DFT results

Compound	Space group	Case	experiment	Functional	Result
tetragonal Li2CdSiSe4	I-4	-	-	DFT-PBE	C33 46.23 GPa; C44 21.09 GPa; hole eff. mass (directional harmonic avg.) 1.055 m0
tetragonal SnO	-	-	-	rev-vdW-DF2	C33 32.93 GPa; C44 27.41 GPa; isotropic Poisson ratio (VRH) 0.243
trigonal Hf2SSe3	P3m1	-	-	PBE+D3(BJ)	C33 45.51 GPa; C44 13.46 GPa
2H-CuInO2	P6_3/mmc	-	-	DFT (LDA)	C33 345.6 GPa; C44 11.66 GPa; isotropic Poisson ratio (VRH) 0.398; isotropic aggregate V_P 5.336 km s⁻¹; isotropic aggregate V_S 2.200 km s⁻¹; θ_D from the mean sound velocity 312.0 K
Hg2SnF6	P-31m	-	-	DFT-PBE	C33 46.95 GPa; C44 18.54 GPa; isotropic Poisson ratio (VRH) 0.390; isotropic aggregate V_P 3.231 km s⁻¹; isotropic aggregate V_S 1.372 km s⁻¹; θ_D from the mean sound velocity 177.2 K
wurtzite AlN	P63mc	-	C33 384.3 GPa (wurtzite), C44 118 GPa	DFT-PBEsol	C33 353.3 GPa; C44 109.4 GPa
alpha-quartz SiO2	-	-	C33 107.2 GPa (alpha quartz, single crystal), C44 57.8 GPa (quartz, single crystal), Poisson's ratio 0.084 (low quartz, 296 K), longitudinal speed of sound 5970 m/s (quartz, mean over crystal orientations), transverse speed of sound 4.09 km/s (295 K, Voigt-Reuss-Hill average of measured elastic constants), Debye temperature 586 K (quartz, single crystal)	DFT (LDA)	C33 143.9 GPa; C44 50.72 GPa; isotropic Poisson ratio (VRH) 0.218; isotropic aggregate V_P 5.716 km s⁻¹; isotropic aggregate V_S 3.432 km s⁻¹; θ_D from the mean sound velocity 502.0 K
rutile MgF2	P42/mnm	-	C33 199 GPa (tetragonal, single crystal, 298 K), C44 55.2 GPa (single crystal, 298 K, ultrasonic pulse), Poisson's ratio 0.269, longitudinal speed of sound 7.41 km/s (rutile, polycrystal, 298 K, ultrasonic pulse), transverse speed of sound 4.14 km/s (rutile, polycrystal), Debye temperature 535 K (tetragonal, single crystal)	DFT-PBEsol	C33 197.6 GPa; C44 51.95 GPa; isotropic Poisson ratio (VRH) 0.283; isotropic aggregate V_P 7.299 km s⁻¹; isotropic aggregate V_S 4.016 km s⁻¹; θ_D from the mean sound velocity 599.4 K
rhombohedral CoNiGe4	R-3m	-	-	DFT (LDA)	C33 201.8 GPa; C44 44.33 GPa
tetragonal Cd3S2Se	I-4m2	-	-	DFT (LDA)	C33 74.27 GPa; C44 25.34 GPa; isotropic Poisson ratio (VRH) 0.369; isotropic aggregate V_P 4.030 km s⁻¹; isotropic aggregate V_S 1.834 km s⁻¹; θ_D from the mean sound velocity 209.3 K
beta-GaSe	P6_3/mmc	-	-	DFT (LDA)	C33 37.77 GPa; C44 9.78 GPa; isotropic Poisson ratio (VRH) 0.253
wurtzite ZnO	-	-	C33 210.9 GPa (zincite, single crystal, 298 K), C44 42.5 GPa (hexagonal (6mm), single crystal)	DFT-r2SCAN	C33 238.8 GPa; C44 34.10 GPa
trigonal Al4Sb3As	P3m1	-	-	DFT-PBE	C33 111.8 GPa; C44 24.30 GPa
trigonal PbGeSe3	P3m1	-	-	rVV10	C33 56.67 GPa; C44 3.99 GPa
C40 CrSi2	-	-	C33 385.2 GPa (single crystal), C44 149.1 GPa (single crystal), Poisson's ratio 0.18, Debye temperature 793 K (single crystal, from elastic constants, from the single-crystal elastic constants of Nakamura)	PW91	C33 389.6 GPa; C44 143.8 GPa; isotropic Poisson ratio (VRH) 0.182; isotropic aggregate V_P 8.768 km s⁻¹; isotropic aggregate V_S 5.465 km s⁻¹; θ_D from the mean sound velocity 782.7 K
In2AlAs3	I-4m2	-	-	DFT-PBEsol	C33 85.46 GPa; C44 39.62 GPa; isotropic Poisson ratio (VRH) 0.287; Vickers hardness predicted by an empirical model 4.562 GPa; isotropic aggregate V_P 4.468 km s⁻¹; isotropic aggregate V_S 2.443 km s⁻¹
trigonal Cd2ZnSe3	P3m1	-	-	DFT-PBE	C33 86.02 GPa; C44 15.06 GPa; isotropic Poisson ratio (VRH) 0.339; isotropic aggregate V_P 3.668 km s⁻¹; isotropic aggregate V_S 1.811 km s⁻¹; θ_D from the mean sound velocity 200.1 K
trigonal Se	-	-	C33 74.1 GPa (hexagonal, single crystal, 300 K), C44 14.9 GPa (hexagonal, single crystal, 300 K), Poisson's ratio 0.27 (trigonal, isotropic value calculated from elastic data)	r²SCAN+D3(BJ)	C33 89.15 GPa; C44 21.83 GPa; isotropic Poisson ratio (VRH) 0.262
rhombohedral Zr5Al2C3	R-3m	-	-	DFT-PBEsol	C33 250.3 GPa; C44 99.72 GPa
trigonal Mg3Zn2CdO6	P31m	-	-	DFT-PBEsol	C33 166.5 GPa; C44 37.54 GPa; isotropic Poisson ratio (VRH) 0.365; isotropic aggregate V_P 6.208 km s⁻¹; isotropic aggregate V_S 2.860 km s⁻¹; θ_D from the mean sound velocity 413.2 K
trigonal B2NP	P3m1	-	-	DFT (LDA)	C33 684.2 GPa; C44 177.6 GPa
YCd4SbO4	P4/mmm	on the lattice of YCd4AsO4	-	DFT-r2SCAN	C33 161.1 GPa; C44 32.31 GPa; isotropic Poisson ratio (VRH) 0.356; isotropic aggregate V_P 4.805 km s⁻¹; isotropic aggregate V_S 2.271 km s⁻¹; θ_D from the mean sound velocity 296.9 K
hexagonal MoSn2	P6_222	-	-	DFT-PBE	C33 238.8 GPa; C44 60.12 GPa; isotropic Poisson ratio (VRH) 0.258; isotropic aggregate V_P 4.761 km s⁻¹; isotropic aggregate V_S 2.719 km s⁻¹; θ_D from the mean sound velocity 330.4 K
trigonal Ga3AlAs4	P3m1	-	-	DFT-PBE	C33 139.5 GPa; C44 32.14 GPa; isotropic Poisson ratio (VRH) 0.238; Vickers hardness predicted by an empirical model 5.976 GPa; isotropic aggregate V_P 4.954 km s⁻¹; isotropic aggregate V_S 2.904 km s⁻¹